Crystal; Space group; System; Functional; Result; lab value
BeMg3S2Se2; R3m; -; GW (G0W0 from r²SCAN); calculated band gap 4.52 eV; -
Cs2Ag2ZrSe4; C222; -; GAM; volume 35.6 Å³ per atom; -
PbBiPO6; P312; -; DFT (LDA); "hole mass (harmonic mean over directions) 0.756 m_e; shear modulus (Hill average) 42.09 GPa; Young's modulus (Hill average) 112.4 GPa; elastic constant C11 232.4 GPa; elastic constant C12 143.7 GPa"; -
CuAuAgSn2; P3m1; -; DFT-PBEsol; "lattice constant a 4.540 Å; lattice constant c 5.577 Å; density 10.11 g/cm³; mean distance to the nearest neighbour 2.701 Å"; -
IrSn4; Ccce; -2.4% biaxial strain in the (010) plane; DFT-PBEsol; calculated band gap 0.00 eV; unstrained IrSn4 (I41/acd): band gap 0 eV (a metal, no gap)
ordered In0.25Al0.75As0.25Sb0.75; P3m1; lattice parameters set to GaAl3AsSb3 values; DFT (LDA); calculated smallest direct gap 0.321 eV; -
MgMn2Pt9; P4/mmm; -; SevenNet-l3i5 (machine-learned potential); energy of formation -0.43 eV per atom; -
PuIr3B2; P6/mmm; (0001) biaxial strain, ε_∥ = +2.4%, ε_⊥ = 0; DFT-r2SCAN; net moment 0.89 μB per atom; -